DFT (PBEsol) gives In5N3Sb2 (R-3m, rhombohedral) (remark: without LO-TO splitting) a highest-frequency Γ mode without LO–TO splitting of 468 1/cm.
DFT (r2SCAN) gives CuPt-ordered InAlP2 (R3m, rhombohedral) (at 6 GPa) (remark: without LO-TO splitting) a highest-frequency Γ mode without LO–TO splitting of 460 1/cm.
DFT-LDA predicts that Si5C (P3m1, trigonal) (remark: without LO-TO splitting) has a highest-frequency Γ mode without LO–TO splitting of 737 1/cm.
hybrid DFT (HSE06) gives BaZrSb2O8 (P-3m1) (remark: without LO-TO splitting) a highest-frequency Γ mode without LO–TO splitting of 940 1/cm.
DFT (r2SCAN) gives Ga4P2AsSb (P-4m2, tetragonal) (remark: without LO-TO splitting) a highest-frequency Γ mode without LO–TO splitting of 360 1/cm.
PET-MAD-S 1.6 (machine-learned potential) gives InGaAsSb (R3m, rhombohedral) (remark: without LO-TO splitting) a highest-frequency Γ mode without LO–TO splitting of 247 1/cm.
DFT (PBEsol) predicts that ZnSiAs2 (R3m) (-1% biaxial strain in the (11-20) plane) (remark: without LO-TO splitting) has a highest-frequency Γ mode without LO–TO splitting of 430 1/cm.
DFT (r2SCAN) predicts that calcium sulphide (R3m, rhombohedral) (remark: without LO-TO splitting) has a highest-frequency Γ mode without LO–TO splitting of 293 1/cm. When CaS (Fm-3m) is measured, the highest zone-centre phonon is 229 cm⁻¹ (single crystal, infrared reflection).
revPBE0 gives Rb2NaInF6 (I4/m, tetragonal) (remark: doubtful; without LO-TO splitting) a highest-frequency Γ mode without LO–TO splitting of 492 1/cm.
DFT (PBEsol) predicts that Ba2CaGeTe4 (P2/m, monoclinic) (remark: without LO-TO splitting) has a highest-frequency Γ mode without LO–TO splitting of 183 1/cm.
DFT (PBEsol) gives Lu4Se3S3 (Pmc21, orthorhombic) (remark: without LO-TO splitting) a highest-frequency Γ mode without LO–TO splitting of 311 1/cm.
DFT (PBEsol) predicts that cadmium titanium oxide (Cmc21, orthorhombic) (remark: without LO-TO splitting) has a highest-frequency Γ mode without LO–TO splitting of 694 1/cm. Measurements on CdTiO3 (R-3) find a highest zone-centre phonon of 694 cm⁻¹ (powder, Raman spectroscopy).
PET-OMat-S (machine-learned potential) predicts that Mn4Pd4Ge (I4/mmm, tetragonal) (on the lattice of Ag4Pd4Ge) (remark: without LO-TO splitting) has a highest-frequency Γ mode without LO–TO splitting of 212 1/cm.
DFT (r2SCAN) predicts that Zr2CuHg (P4/mmm, tetragonal) (remark: without LO-TO splitting) has a highest-frequency Γ mode without LO–TO splitting of 162 1/cm.
DFT-LDA gives HgGeS (P3m1, trigonal) (+2.4% biaxial strain in the (0001) plane) (remark: doubtful: it relaxed to a cell whose proportions differ from the given one's by over 8%; without LO-TO splitting) a highest-frequency Γ mode without LO–TO splitting of 321 1/cm.
SevenNet-l3i5 (machine-learned potential) predicts that CaMnSi2O6 (R-3, rhombohedral) (-2% uniaxial strain along [11-20]) (remark: without LO-TO splitting) has a highest-frequency Γ mode without LO–TO splitting of 1065 1/cm.